Calculated properties

- MoNiCu [P-6m2]: DFT (LDA) density of states within about 0.4 eV of the Fermi level 0.475 states/eV per atom
- B<sub>3</sub>P<sub>2</sub>Sb [P3m1], neutral B<sub>P</sub> (site 4 of 4), 48-atom supercell, referenced to the pure elements: hybrid DFT (HSE06) (remark: doubtful: it includes the strain energy of another functional's geometry) formation energy 3.61 eV
- ThFe<sub>2</sub>Ge<sub>2</sub> [I4/mmm], Si<sub>Ge</sub>, 1 out of 10: r2SCAN+rVV10 substitution energy -0.54 eV
- K<sub>2</sub>AgVSe<sub>4</sub> [Fddd]: DFT (r2SCAN) lattice constant a 5.986 Å, lattice constant b 13.45 Å, lattice constant c 23.17 Å, density 3.938 g/cm³, mean distance to the nearest neighbour 2.613 Å, shortest distance between two atoms 2.303 Å; vs experimental value: a = 5.972, b = 13.302, c = 23.099 Å (diffraction, on the paper's own axes)